Calculated properties

1. TaIn intermetallic (Pm-3m): PW91 volume per atom 19.6 Å3/atom
2. β-trisilicon tetranitride(0001) surface (P6₃/m), 4.4 Å film: PBE ionisation energy 5.83 eV
3. SiWN₂ (P3m1): PBE (remark: doubtful) formation energy -0.51 eV per atom
4. SnGeO4 (Cmmm), neutral Ge-on-Sn antisite, 24-atom cell, from the pure elements: PET-OMat-S (machine-learned potential) ΔEf 0.20 eV
5. lead hafnium ruthenium oxide (Pb₂HfRuO₆) (P4/mmm): LDA net magnetization 0.03 μB/atom
6. Cu₄AgAl intermetallic (Pm): PBE D_calc 8.034 g/cm^3, mean NN distance 2.561 Å, a 4.415 Å, unit cell dimension b 2.839 Å, unit cell dimension c 6.456 Å, lattice parameter β (conventional cell) 96.47 °
7. zinc germanium dinitride(11-20) surface (P3m1), 7.9 Å film: PBE ionisation energy 5.19 eV
8. SrGa₂Al₂ intermetallic (C2/m): PET-OMat-S (machine-learned potential) shear modulus (VRH average) 24.68 GPa, Young's modulus E in the Hill approximation 63.85 GPa
9. CoFe intermetallic (Imma), (001) facet, 7.9 Å film: EAM (force field) surface energy σ 1.77 J m-2
10. dimagnesium silicide(110) surface (Fm-3m), 11.2 Å film: SCAN CBM depth below vacuum 3.55 eV
11. zircon-type lanthanum orthophosphate: PBEsol formation energy -3.12 eV per atom [expt.: LaPO4 (P21/c): formation enthalpy = -1994 kJ/mol (powder, 298 K, oxide melt solution calorimetry)]
12. BiSbSeTe2 (P2/m), sheet, 1 layer: r²SCAN+D3(BJ) (remark: doubtful) reciprocal of the direction-averaged inverse hole effective mass 0.280 m₀